crystal & symmetry & system & experiment & theory & remark & result \\
\hline
MgGeO₂ & Pnma & - & - & GLLB-SC & - & theoretical direct gap Eg,dir 2.420 eV \\
Na3AgH4O4 & Cm & -0.75% uniaxial strain along [010] & - & HSE06@PBE & - & theoretical direct gap Eg,dir 3.000 eV \\
In₃AlO₆ & R3 & - & - & GGA-PBEsol & - & theoretical direct gap Eg,dir 1.892 eV \\
SnGeSe4 & - & sheet, -2.4% biaxial strain in its plane & - & HSEsol & doubtful: the step to a band edge, which was taken from another method's bands, may not hold here & theoretical direct gap Eg,dir 0.791 eV \\
Sn₂Sc₂Se₅ & Cm & - & - & AM05 & - & theoretical direct gap Eg,dir 0.958 eV \\
NaH₂Sb₃O₉ & P-1 & - & - & HSE06@PBE & - & theoretical direct gap Eg,dir 3.668 eV \\
YScAlN₃ & P3m1 & keeping the YScGaN₃ lattice & - & GGA-PBEsol & - & theoretical direct gap Eg,dir 1.457 eV \\
MgCdSSe & Pmm2 & keeping the MgZnSSe lattice & - & HSE06@PBE & - & theoretical direct gap Eg,dir 2.833 eV \\
Al2SeS & R3m & on the lattice of Ga2SeS & - & r2SCANh & - & theoretical direct gap Eg,dir 3.109 eV \\
Hf₃GeO₈ & Cmmm & under 9 GPa pressure & - & HSE06@PBE & - & theoretical direct gap Eg,dir 2.992 eV \\
Ge₅Si₃ & P3m1 & -2.4% axial strain along [11-20] at fixed cross-section & - & PBEsol0 & - & theoretical direct gap Eg,dir 1.635 eV \\
beta-bismuth(I) iodide & - & uniaxial [100] strain of +2.25% & unstrained BiI (C2/m): band gap 0.09 eV (ARPES) & HSE06@PBE & - & theoretical direct gap Eg,dir 1.113 eV \\
Cd₅Se₂Te₃ & R3m & - & - & HSE & - & theoretical direct gap Eg,dir 1.030 eV \\
BaAl2HfO6 & R32 & - & - & HSE06@PBE & - & theoretical direct gap Eg,dir 4.985 eV \\
Tl₂CsScF₆ & I4/m & under 8 GPa pressure & - & WC & - & theoretical direct gap Eg,dir 3.678 eV \\
InAlO₃ & R3c & - & - & GGA-PBEsol & - & theoretical direct gap Eg,dir 2.427 eV \\
SiO₂ (silicon dioxide) & Fd-3m & - & SiO2 (P42/mnm): optical gap 8.75 eV (single crystal, 290 K, optical absorption threshold) & GW (G₀W₀@PBE) & - & theoretical direct gap Eg,dir 8.397 eV \\
Sr₂BiTaO₆ & R-3 & - & - & HSE & - & theoretical direct gap Eg,dir 3.450 eV \\
In₂ScAlN₄ & Pm & +3% (100) biaxial strain & - & GW (G₀W₀@PBE) & - & theoretical direct gap Eg,dir 1.631 eV \\
Y₂O₃ (yttrium(III) oxide) & R-3c & - & Y2O3 (Ia-3): band gap 5.6 eV (approximate value) & GW (G₀W₀@PBE) & - & theoretical direct gap Eg,dir 6.023 eV \\
Si11GeN16 & P1 & +2% uniaxial strain along [001] & - & PBE+D3(BJ) & - & theoretical direct gap Eg,dir 4.391 eV \\
MnSO₄ (manganese sulphate) & Cmcm & ferromagnetic (001) sheets with alternating magnetization & MnSO4 (Cmcm): ordered moment 4.8 μB (for Mn, at 4.2 K, by neutron diffraction, on a polycrystal) & HSEsol & - & theoretical direct gap Eg,dir 6.074 eV; highest spin moment of any atom 4.610 Bohr magnetons \\
SnO₂ (stannic oxide) & C222₁ & - & SnO2 (P42/mnm): band gap 3.6 eV (n-type) & HSE06@PBE & - & theoretical direct gap Eg,dir 3.701 eV \\
Cd₄Mg₂S₃Se₃ & P3m1 & - & - & HSE & - & theoretical direct gap Eg,dir 2.195 eV \\
cubic silver tantalate & - & +1.5% (001) biaxial strain & - & HSEsol & - & theoretical direct gap Eg,dir 3.454 eV \\
AlGaAs₂ & P-4m2 & - & - & HSE06@PBE & - & theoretical direct gap Eg,dir 1.886 eV \\
Bi₃SbTe₆ & Pm & +2.4% axial strain along [100] at fixed cross-section & - & optB88-vdW & - & theoretical direct gap Eg,dir 0.343 eV \\
LiYPCl & R3m & +0.75% (0001) biaxial strain & - & AM05 & - & theoretical direct gap Eg,dir 2.310 eV \\
B₄P₂AsSb & Cm & - & - & HSE & - & theoretical direct gap Eg,dir 1.712 eV \\
HgAs₂O₆ & P-31m & - & - & PBE0 & - & theoretical direct gap Eg,dir 3.592 eV \\
GeSiN₂O & Cc & under 4 GPa pressure & - & PBE0 & - & theoretical direct gap Eg,dir 6.245 eV \\
lonsdaleite (carbon) & - & +0.8% (0001) biaxial strain & unstrained C (diamond, Fd-3m): smallest direct gap 7.35 eV & PBE0@PBE & - & theoretical direct gap Eg,dir 6.825 eV \\